[r2SCAN] UNi4Al [#216]: site moments (U) = 1.39 μB, site moments (Ni) = -0.31 μB
[HSE06] ordered LaAs0.2P0.8 [#71]: calculated band gap = 0.08 eV
[r2SCAN] V3Ru3Rh2 [#47]: colour CIELAB (L*) = 86, colour CIELAB (a*) = 0.00, colour CIELAB (b*) = -2, colour CIELAB (C*) = 2
[r2SCAN+rVV10] C10H12N6O [#15]: electrons per atom (filled shells, N 2p) = 3.1, band centre from the valence band top (filled shells, N 2p) = -4.25 eV
[r2SCAN] Ca2Mg6Sn3 [#189]: absorption of a small sphere in water (400 to 700 nm) = 11 μm²/μm³, absorption of a small sphere in water (700 to 1350 nm) = 3.9 μm²/μm³
[r2SCAN] K3La2YO6 [#12]: formation energy = -2.91 eV/atom
[r2SCAN] Ag3Zn2 [#43]: field gradient Vzz (Zn) = 1.30 ×10²¹ V/m², field gradient's asymmetry (Zn) = 0.67, quadrupole coupling size (Zn) = 3.83 MHz, highest NQR line (Zn) = 1.07 MHz
[r2SCAN+U] MnCr2SnO6 [R3]: bulk over shear modulus = 2.13, longitudinal sound speed = 7.46 km/s, transverse sound speed = 4.01 km/s, mean sound speed = 4.47 km/s, Debye temperature = 604 K, minimum lattice thermal conductivity = 1.8 W/(m K)
[r2SCAN] ScHf2TaCo8 [#160]: site moments (Sc) = -0.27 μB, site moments (Ta) = -0.32 μB
[r2SCAN+U] lanthanum ferrite (LaFeO3) [#74]: shear modulus = 77.1 GPa, Young's modulus = 202 GPa, Poisson ratio = 0.31, density = 6.62 g/cm³, hydrostatic bulk modulus = 177 GPa, universal anisotropy index = 0.34; vs lab value: LaFeO3 (Pnma): Young's modulus = 213 GPa (ceramic), bulk modulus = 172 GPa (high-pressure diffraction); LaFeO3 (perovskite, Pnma): density = 6.631 g/cm³ (from unit-cell volume)
[r2SCAN] YNiCu2 [R3m]: formation energy = -0.20 eV/atom
[r2SCAN] Sc3CoAu [Fmmm]: nearest neighbours (Sc–Co) = 2.60 Å, nearest neighbours (Au–Au) = 2.62 Å
[r2SCAN] RhPt6Ag [P4/mmm]: site moments (Rh) = 1.20 μB
[r2SCAN] Rb3RuO5 [#152]: calculated least direct gap = 0.33 eV
[r2SCAN] CeMnSi2 [#63]: shear modulus = 64.9 GPa, Young's modulus = 155 GPa, Poisson ratio = 0.20, density = 5.59 g/cm³, hydrostatic bulk modulus = 84.6 GPa, universal anisotropy index = 0.08
[r2SCAN+rVV10 shifted to the HSE06 gap] Rb4BiNp3S8 [#166]: refractive index at long wavelengths = 2.42, electronic permittivity = 5.85, refractive index at 589 nm = 2.42, birefringence at long wavelengths = 0.328, birefringence at 589 nm = 0.117, onset of direct absorption at 1 per μm = 1.65 eV